First-principles data

CuPt-ordered In0.5Al0.5P [R3m, #160] by LDA -> calculated E_g 1.25 eV [measured: In0.5Al0.5P (zincblende random alloy, F-43m): smallest direct gap = 2.6 eV (film, low-temperature optical absorption)]
Cr1 Fe1 Lu1 O4 [R3m, #160], [0001] axis strained uniaxially by +2.4% by PBE -> magnetization M 1.07 μ_B/atom
zinc-blende BP [F-43m] by GFN1-xTB (tight binding) -> volume per atom 12.0 Å3/atom [measured: volume = 11.68 Å³/atom (diffraction)]
Ca1 P2 Zn2 [P-3m1, #164], (0001) plane strained biaxially by -2% by LDA -> volume per atom 17.5 Å3/atom [measured: unstrained Ca1 P2 Zn2 (P-3m1): volume = 19.31 Å³/atom (diffraction)]
SrCaPCl [P4/mmm] by PET-MAD-S 1.6 (machine-learned potential) -> Voigt–Reuss–Hill shear modulus 32.87 GPa, isotropic Young's modulus in the Voigt–Reuss–Hill (VRH) scheme 78.83 GPa
Ti5MoN6 [C2/m], -2.4% uniaxial strain along [001] by PBEsol -> electronic density of states near the Fermi level (within about 0.4 eV) 0.429 states/eV per atom, elastic strain energy 7.503 meV atom⁻¹, uniaxial stress σ (positive in tension) -10.70 GPa
O4 Ti1 V1 [P21/m, #11], -4.5% biaxial (100) strain at constant perpendicular cell length by PBE -> maximum site-projected spin moment 0.933 μ_B, elastic strain energy 32.77 meV atom⁻¹, mean in-plane normal stress in the tension-positive convention -6.633 GPa
C1 N1 Ti1 W1 [P3m1, #156] by PBE -> electronic density of states near the Fermi level (within about 0.2 eV) 0.342 states/eV per atom